First-principles data

With DFT-r2SCAN, we obtain for FeSi-type RuSi [P213] a calculated widest gap near the Fermi level of 0.315 eV and a calculated gap between filled and empty levels of 0.315 eV. Measurements on it find a band gap of 0.26 eV (electrical transport).

Calculations on Li2TaNbO6 [R3] with DFT-PBEsol yield a calculated widest gap near the Fermi level of 4.114 eV and a calculated gap between filled and empty levels of 4.114 eV.